First-principles data

Li$_{4}$NH (C2/c, monoclinic), oxygen atom occupying a nitrogen lattice site (O$_{\mathrm{N}}$), 1 in 4
functional: PBE
total magnetization of the cell: 0.956 μB
max. atomic spin moment m$_{s}$: 0.021 μB

AlBN$_{2}$(11$\bar{2}$0) surface (P3m1, trigonal), 5.7 Å film
functional: PW91
remark: doubtful: it includes the strain energy of another functional's geometry
E$_{surf}$: 0.93 J/m^2

W$_{2}$Mo$_{3}$Si$_{3}$ (C2/c, monoclinic), germanium atom occupying a silicon lattice site (Ge$_{\mathrm{Si}}$) (next to 4 Mo, 2 Si and 4 W), 1 in 12
functional: PBEsol
substitutional energy: 1.05 eV

ordered W$_{0.5}$Mo$_{0.5}$ (Pmmm, orthorhombic)
functional: EAM (force field)
atomic volume: 15.9 Å^3/atom

rutile-type VF$_{2}$, under +0.5% of biaxial strain in the (001) plane
functional: PBEsol
unit cell dimension a: 4.756 angstrom
lattice constant c: 3.234 angstrom
observed: unstrained VF2 (rutile, P42/mnm): a = 4.803, c = 3.235 Å

ordered Sc$_{0.5}$Al$_{0.5}$N(010) surface (Cm, monoclinic), 15.2 Å film
functional: r2SCAN
mean nearest-neighbour (NN) spacing: 1.913 angstrom
height difference between the highest and lowest nuclei in the film: 13.71 angstrom
shortest nearest-neighbor distance: 1.802 angstrom

TiO2(B) (C2/m), (110) surface, 7.1 Å film
functional: PBEsol
E$_{surf}$: 0.65 J/m^2
observed: TiO2 (rutile, P42/mnm): mean surface energy = 2.2 J/m² (anhydrous surface)

ordered In$_{0.5}$Ga$_{0.5}$P$_{0.5}$As$_{0.5}$(11$\bar{2}$0) surface (P3m1, trigonal), 4.1 Å film
functional: HSE06@PBE
calculated bandgap energy: 2.55 eV

marcasite-type OsP$_{2}$(010) surface, 11.8 Å film
functional: HSE06
calculated bandgap energy: 1.23 eV
observed: bulk OsP2 (Pnnm): band gap = 1.13 eV (powder, 298 K, diffuse reflectance)

Cd$_{3}$S$_{2}$Se(100) surface (Imm2, orthorhombic), 8.4 Å film
functional: LDA
valence band maximum below the vacuum level: 6.11 eV

Ga$_{2}$AlP$_{2}$Sb (P3m1, trigonal)
functional: PBEsol
atomic volume: 22.8 Å^3/atom

Al$_{7}$P$_{2}$As$_{5}$ (R3m, rhombohedral), tin atom occupying an aluminum lattice site (Sn$_{\mathrm{Al}}$) (site 1 of 7), 1 in 21
functional: PBE
substitutional energy: 1.80 eV

Ag$_{2}$In$_{3}$ (P$\bar{3}$m1, trigonal)
functional: r2SCAN+D4
remark: doubtful: it includes the strain energy of another functional's geometry
ΔE$_{f}$: 0.00 eV/atom

B2 CoAl(110) surface, 8.0 Å film
functional: PBEsol
work function Φ: 4.95 eV

ordered Si$_{1.5}$Ge$_{0.5}$C (P2$_{1}$, monoclinic), arsenic atom occupying a carbon lattice site (As$_{\mathrm{C}}$) (site 1 of 2), 1 in 8
functional: PBE
D(E) averaged from about 0.4 eV below to about 0.4 eV above E$_{F}$: 0.169 states/eV per atom

B31 RhGe(001) surface, 6.5 Å film
functional: PBE
remark: doubtful: it includes the strain energy of another functional's geometry
E$_{surf}$: 1.53 J/m^2

Sr$_{2}$CaPbO (P4/mmm, tetragonal)
functional: PBEsol
bulk elastic modulus: 49 GPa

CrMnB$_{8}$(100) surface (C2/m, monoclinic), 8.1 Å film
functional: r2SCAN+rVV10
remark: doubtful: it includes the strain energy of another functional's geometry
E$_{surf}$: 4.26 J/m^2

Hf$_{2}$ZrS$_{6}$ (C2/m, monoclinic), 2D slab, 2 layers
functional: HSE06@PBE
calculated bandgap energy: 2.01 eV

Mo3S4Se2 (Cm)
functional: PBE+D3(BJ)
ΔE$_{f}$: -0.89 eV/atom

4H-Ge, substitutional indium (In$_{\mathrm{Ge}}$) (site 1 of 2), 1 in 32
functional: rev-vdW-DF2
calculated highest occupied to lowest unoccupied eigenvalue gap: 0.000 eV

MoP(11$\bar{2}$0) surface (P$\bar{6}$m2, hexagonal), 9.6 Å film
functional: PBE
work function Φ: 4.68 eV

Al2TeSe (R3m), neutral Li interstitial, 28-atom cell
functional: r2SCAN+D3(BJ)
remark: doubtful: the moment doesn't fit the electron count, so bands are partly filled on this k-mesh
total magnetization of the cell: 0.705 μB
max. atomic spin moment m$_{s}$: 0.011 μB

ordered Cd$_{0.5}$Zn$_{0.5}$Se(11$\bar{2}$0) surface (R3m, rhombohedral), 16.8 Å film
functional: PBE
valence band maximum below the vacuum level: 5.65 eV